Simulation summary

t-tellurium, -1% biaxial strain in the (0001) plane | GGA-PBE (remark: without LO-TO splitting) | highest phonon wavenumber at q = 0 (without LO–TO splitting): 128 cm-1; vs observed: unstrained Te (P3221): highest zone-centre phonon 141 cm⁻¹ (Raman at room temperature)
PdNi$_3$ (space group No. 225) | GGA-PBEsol | volume: 11.7 Å^3/atom
ordered GaP$_{0.4}$As$_{0.6}$ (space group No. 44) | WC | formation energy from the elements: -0.35 eV/atom
antimony(III) selenide (space group No. 62), +1.5% biaxial strain in the (100) plane, other dimensions held | HSE06@PBE | calculated minimum direct energy gap: 1.283 eV; vs observed: unstrained Sb2Se3 (orthorhombic, Pnma): smallest direct gap 1.17 eV (298 K)
Al$_3$PAsSb (space group No. 156) | SevenNet-l3i5 (machine-learned potential) | compression modulus: 60 GPa
Li2Co3TaO8 (space group R-3m), +2% uniaxial strain along [0001], other dimensions held | GGA-PBEsol | average distance from each atom to its closest neighbor: 1.917 Å | minimum first-shell coordination distance d$_{min}$ of O: 1.908 Å | maximum distance from O to its first-shell neighbors: 2.044 Å
Ti$_2$GeO$_2$, ultrathin sheet | optB88-vdW | calculated minimum direct energy gap: 0.417 eV
ordered Cd$_{0.4}$Zn$_{0.6}$S$_{0.6}$Se$_{0.4}$ (space group No. 160) | PET-MAD-S 1.6 (machine-learned potential) | volume: 23.0 Å^3/atom
PbSrTi$_2$O$_6$ (space group No. 225) | GGA-PBEsol | formation energy from the elements: -2.83 eV/atom
Na$_4$Mn$_7$CoO$_{16}$ (space group No. 10) | PBE+U | volume: 11.6 Å^3/atom
InAlAsSb (space group R3m) | PBE+D3(BJ) | lowest ω$_{opt}$(Γ) (< 0 if imaginary): 44.05 cm-1
CrNbN$_2$ (space group No. 123), +1.6% uniaxial strain along [001], other dimensions held | MACE-MPA-0 (machine-learned potential) | elastic strain energy: 3.250 meV/atom | longitudinal stress in uniaxial tension (+) or compression (−): 6.186 GPa
Co3Cu2 (space group P3m1), +2% biaxial strain in the (0001) plane | GGA-PBE | unit-cell parameter a: 2.555 Å | unit-cell edge length c: 20.54 Å | ρ: 8.691 g cm⁻³ | average distance from each atom to its closest neighbor: 2.495 Å | minimum first-shell coordination distance d$_{min}$ of Cu: 2.555 Å | maximum distance from Cu to its first-shell neighbors: 2.580 Å
Ba$_3$Si$_6$N$_2$O$_{12}$ (space group No. 147), +1% uniaxial strain along [1-100] | r²SCAN | elastic strain energy: 0.492 meV/atom | longitudinal stress in uniaxial tension (+) or compression (−): 1.364 GPa
KBeSb (space group P63/mmc) | GGA-PBE | calculated band gap: 0.79 eV
Lu$_3$Fe$_{11}$C$_4$ (space group No. 191) | GGA-PBE | formation energy from the elements: -0.15 eV/atom